First-principles data

hybrid DFT (HSE06) gives Ba2Ti2SiO8 [Cm, monoclinic] a calculated minimum direct band gap of 5.64 eV.

DFT (r2SCAN) predicts that SnSbTe2 [R-3m] has a mass density of 6.56 g cm⁻³, an energy relative to competing phases of 136 meV/atom, a cohesive energy E_c of 2.64 eV/atom and an electronic DOS g(E_F) of 0.60 per eV per atom.

DFT (r2SCAN) predicts that intermetallic Mo3Ir [Pm-3n, cubic] has a mass density of 13.01 g cm⁻³, an energy relative to competing phases of 75 meV/atom, a cohesive energy E_c of 6.10 eV/atom and an electronic DOS g(E_F) of 1.10 per eV per atom.

GW (G0W0@r²SCAN) predicts that Li6MgBr6Cl2 [Fm-3m] (start: r²SCAN) has a calculated band gap E_g of 7.85 eV.

DFT (PBE) predicts that the lithium thallium tin telluride LiTlSnTe2 [P4/nmm, tetragonal] has an E_form of -0.48 eV/atom.

r²SCAN+rVV10 predicts that In2HfCl6 [P-3m1] has an E_form of -1.70 eV/atom.

hybrid DFT (HSE06) gives BaLa2O4 [Pnma] a high-frequency dielectric constant of 3.96, a frequency of the lowest-lying optical mode of 38 cm^-1 and a maximum phonon frequency ω_max of 558 cm^-1.

DFT (r2SCAN) predicts that the lithium nickel zinc silicide LiNiZnSi [F-43m, cubic] has a lowest principal value of ρ_e-ph at 300 K from the r2SCAN functional of 8.05 μΩ cm, a resistivity ratio of the least conductive to the most conductive direction at the r2SCAN level of 1, a Ziman resistivity ρ_e-ph at T = 77 K (r²SCAN) of 1.13 μΩ cm, a temperature coefficient of resistivity (TCR) due to electron-phonon scattering at 300 K, calculated with r2SCAN of 0.38 % per K, a τ_Drude (300 K, r2SCAN) of 12.5 fs and a plasma energy ħω_p (r2SCAN) of 6.96 eV.

r²SCAN+rVV10, for the best-conducting or the mean polarisation gives the sodium nickel gallium silicide Na3NiGaSi [P-3m1, trigonal] a lowest plasmon excitation energy (polarization-averaged or polarized along the best-conducting direction) of 10.85 eV.

hybrid DFT (HSE06) predicts that Ra2SrF6 [Immm] has a magnetization M of 0.00 μB per atom.

DFT (r2SCAN) gives the barium iron niobium oxide Ba2FeNbO6 [P4/mmm, tetragonal] an electron effective mass m* of 0.47 mₑ.

r²SCAN+rVV10 gives the cesium tin sulfide Cs2Sn2S3 [I2_13, cubic] a mass density of 3.61 g cm⁻³, an energy relative to competing phases of 77 meV/atom and a cohesive energy E_c of 3.46 eV/atom.

DFT (r2SCAN) predicts that CsGeBr3 [Cmc2_1, orthorhombic] has a V/N of 38.6 Å³/atom.

anisotropic Eliashberg theory in PBEsol gives the calcium tantalum tungsten nitride Ca2TaWN4 [P-6m2, hexagonal] an anisotropic Eliashberg T_c of 13.3 K.

DFT (PBEsol) gives intermetallic Zr2Ga [I4/mcm, tetragonal] a fully quasi-harmonic average linear thermal expansivity at 300 K using the PBEsol functional of 9.9 ppm/K and a PBEsol percentage of the other modes' thermal expansion cancelled at 300 K by phonons that stiffen on expansion of 0.0 %.

anisotropic Eliashberg theory in r²SCAN predicts that spinel CuRh2S4 [Fd-3m, cubic] has a r2SCAN superconducting critical temperature from the anisotropic Eliashberg equations of 3.2 K. Experimentally, CuRh2S4 (Fd-3m) has a superconducting temperature of 4.8 K.

r²SCAN+rVV10 gives Ag2SeO3 [P31m, trigonal] an electron effective mass in the lightest direction of 0.46 mₑ, a heaviest principal electron mass of 4.16 mₑ, an electron effective mass for density of states calculations of 1.41 mₑ, a splitting between the lowest and next conduction bands at the conduction band minimum of 3.48 eV, a smallest splitting between the lowest and next conduction bands near the conduction band minimum of 3.11 eV and a m_h* along the lightest direction of 0.92 mₑ.

r²SCAN+rVV10 predicts that the bismuth fluoride BiF3 [P6_3/mmc, hexagonal] has a V/N of 12.7 Å³/atom. Measurements on BiF3 (Fm-3m) find a volume of 12.10 Å³/atom (295 K, diffraction).

DFT (r2SCAN) predicts that ThNiAl [P-62m] has a magnetization M of 0.00 μB per atom.

hybrid DFT (HSE06) predicts that Hg2Ge2O5 [C2, monoclinic] has a V/N of 19.6 Å³/atom.

phonons alone in r²SCAN, at 300 K predicts that intermetallic LuYMg2Hg4 [P4/mmm, tetragonal] has an electronic mean free path ℓ at T = 300 K calculated with r²SCAN of 13.7 nm.

DFT (PBEsol) gives intermetallic CaTl2Bi [Fm-3m, cubic] an E_form of -0.28 eV/atom.

hybrid DFT (HSE06) predicts that GeClF [P2_1, monoclinic] has a calculated minimum direct band gap of 4.88 eV.

isotropic Eliashberg theory in PBEsol gives the lithium titanium phosphide LiTi3P4 [R-3m, rhombohedral] a superconducting transition temperature from isotropic Eliashberg theory of 2.0 K.